Simulation summary

DFT-r2SCAN run on FeSi-type RuSi, +2.25% equibiaxial strain in (001), other strain components zero finished: calculated minimum vertical band gap = 0.367 eV; vs experiment: unstrained RuSi (P213): band gap 0.26 eV (electrical transport)